Simulation summary

At the r2SCAN level, a (30-1) slab of monoclinic ordered MgGeAs1.5P0.5 (space group C2, #5) shows a surface energy of 0.72 J/m². According to r2SCAN, Mg3MnTe4 (space group P-4m2) (remark: without scattering by spins) has a lattice thermal conductivity along a at 300 K by the Boltzmann equation in r2SCAN of 12.20 W/(m K), a lattice thermal conductivity along b at 300 K by the Boltzmann equation in r2SCAN of 12.20 W/(m K), a lattice thermal conductivity along c at 300 K by the Boltzmann equation in r2SCAN of 11.86 W/(m K), a mean lattice thermal conductivity with one isotope of each element at 300 K by the Boltzmann equation in r2SCAN of 12.49 W/(m K) and a lattice thermal conductivity in its best direction at 300 K by the Boltzmann equation in r2SCAN of 12.20 W/(m K). According to r²SCAN+rVV10, Mg4ZnTe5 (space group R3m) (temperature: 300, grain: 1) has a lattice thermal conductivity along c at 300 K by the Boltzmann equation in r2SCAN of 7.61 W/(m K). At the r²SCAN+rVV10 level, cubic ordered AlAs0.875P0.125 (space group F-43m, #216) shows a volume of 22.4 Å³ per atom. According to r2SCAN, hexagonal CaIn2P2 (space group P63/mmc, #194) (temperature: 600, carriers: electrons, doping: 19) has a ratio of the best axis's peak power factor with electrons at 600 K by AMSET to the worst axis's at that doping of 4.5, a peak figure of merit with electrons at 600 K for an assumed lattice of 0.70, an electrons' deformation potential of 3.0 eV and an electronic permittivity, as AMSET was given it of 10.1. According to r²SCAN+rVV10, tetragonal cadmium silicon phosphide (space group I-42d, #122) has a lattice thermal conductivity along a at 300 K by the Boltzmann equation in r2SCAN of 13.15 W/(m K), a lattice thermal conductivity along b at 300 K by the Boltzmann equation in r2SCAN of 13.15 W/(m K), a lattice thermal conductivity along c at 300 K by the Boltzmann equation in r2SCAN of 12.14 W/(m K), a free path beyond which half of the heat is carried at 300 K by the Boltzmann equation in r2SCAN of 376.8 nm, a mean lattice thermal conductivity with one isotope of each element at 300 K by the Boltzmann equation in r2SCAN of 13.19 W/(m K) and a share of the heat-carrying phonons' scattering that is by four-phonon collisions at 300 K by the Boltzmann equation in r2SCAN of 11.1 %. Experimentally, CdSiP2 (I-42d) has a thermal conductivity of 13.6 W/(m K) (chalcopyrite, single crystal) and a thermal conductivity of 13.6 W/(m K) (295 K). At the r²SCAN+DMFT at 600 K with a fixed double counting level, MnNiSi (space group Pnma) shows a resistivity's change with a tenth of the assumed scattering rate of 1 %, a paramagnet's power factor at 600 K by DMFT of 0.0 μW/(cm K²) and a paramagnet's electronic thermal conductivity at 600 K by DMFT of 7.2 W/(m K). At the r2SCAN level, natroxalate (sodium oxalate) shows a lattice thermal conductivity in its best direction at 300 K by the Boltzmann equation in r2SCAN of 1.94 W/(m K). According to r2SCAN, tetragonal SrMg4Sn2 (space group P42/mnm, #136) has a bulk modulus of 42 GPa. According to r2SCAN, LaSiBO5 stillwellite (space group P3121, #152) has a volume of 11.5 Å³ per atom. Experiment gives it a volume of 11.43 Å³/atom (diffraction). At the r²SCAN+rVV10 level, tetragonal Y4Bi3Te (space group I4/mmm, #139) shows a formation energy of -1.27 eV per atom. At the r2SCAN level, orthorhombic calcium thiogallate (space group Cccm, #66) shows a lattice thermal conductivity along a at 300 K by the Boltzmann equation in r2SCAN of 5.44 W/(m K), a lattice thermal conductivity along b at 300 K by the Boltzmann equation in r2SCAN of 1.95 W/(m K), a lattice thermal conductivity along c at 300 K by the Boltzmann equation in r2SCAN of 1.89 W/(m K), a free path beyond which half of the heat is carried at 300 K by the Boltzmann equation in r2SCAN of 20.1 nm, a mean lattice thermal conductivity with one isotope of each element at 300 K by the Boltzmann equation in r2SCAN of 3.12 W/(m K) and a share of the heat-carrying phonons' scattering that is by four-phonon collisions at 300 K by the Boltzmann equation in r2SCAN of 8.2 %. According to r²SCAN+rVV10, MgZnS2 (space group I-42d) has a magnetic moment of 0.00 μB per atom. According to r²SCAN+rVV10, the (013) surface of Pt2Mo-type MoNi2 (space group Immm) (no spin) has a surface energy of 3.11 J/m². According to r2SCAN, a (001) slab of orthorhombic TiW (space group Cmmm, #65) has a surface energy of 2.59 J/m². At the Meep, on r²SCAN level, B2 TiZn shows a wire-grid extinction ratio at 193 nm of 33.9 dB and a wire-grid transmittance at 193 nm of 23 %.